Computed values

At the DFT-PBEsol level, Ag₃CuCo₂Sn₂ (space group No. 38) (uniaxially strained by -1.5% along [100]) shows a volume per atom of 15.5 Å³/atom.
At the SevenNet-l3i5 (machine-learned potential) level, TaVS5 (space group Pm) (at 1 GPa) shows a volume per atom of 20.7 Å³/atom.
According to DFT-PBE, CaMn₂Ga₂ (space group No. 139) has a volume per atom of 18.4 Å³/atom.
At the MACE-MPA-0 (machine-learned potential) level, delafossite LaCuO₂ (-0.75% equibiaxial strain in (0001)) shows a volume per atom of 18.3 Å³/atom. Experimentally, unstrained LaCuO2 (R-3m) has a volume of 18.10 Å³/atom (diffraction).
At the DFT (r2SCAN) level, rock-salt PbTe (space group Fm-3m) (at 3 GPa) shows a volume per atom of 32.6 Å³/atom. Experimentally, PbTe (Fm-3m) at ambient pressure has a volume of 33.61 Å³/atom (298 K, diffraction).
According to DFT-PBEsol, yttrium tantalate (YTaO₄) (space group No. 115) (at 5 GPa) has a volume per atom of 10.9 Å³/atom. In experiments on YTaO4 (P2/c) at ambient pressure, the volume is 12.22 Å³/atom (diffraction).
According to DFT-PBE, Te2MoO9 (space group Cmmm) has a volume per atom of 15.0 Å³/atom.
At the DFT-PBE level, CSi₇ (space group No. 215) shows a volume per atom of 17.6 Å³/atom.
At the DFT-PBEsol level, ordered Hf₀.₂₅Zr₀.₇₅O₂ (space group No. 25) (uniaxially strained by -2.4% along [010]) shows a volume per atom of 10.9 Å³/atom.
According to MACE-MPA-0 (machine-learned potential), Rb2FBr (space group P4/mbm) (-1% uniaxial strain along [100]) has a volume per atom of 32.2 Å³/atom.
According to CHGNet 0.3.0+D3(BJ) (machine-learned potential), K₃LiZn₂S₄ (space group No. 44) (at 5 GPa) has a volume per atom of 20.0 Å³/atom.
According to DFT-PBE, LaGaIn2O6 (space group R3) has a volume per atom of 13.1 Å³/atom.
According to DFT-PBEsol, tetragonal perovskite barium titanate (-1.5% equibiaxial strain in (001)) has a volume per atom of 12.5 Å³/atom. Experimentally, unstrained BaTiO3 (P4mm) has a volume of 12.86 Å³/atom (diffraction).
According to PET-OMat-S (machine-learned potential), MnRhNiPb (space group No. 216) has a volume per atom of 15.7 Å³/atom.
At the DFT (r2SCAN) level, HfTi3Si4 (space group Pm) (-2% biaxial strain in the (001) plane) shows a volume per atom of 15.0 Å³/atom.
According to DFT-PBEsol, Mn7Co (space group Cmmm) has a volume per atom of 10.8 Å³/atom.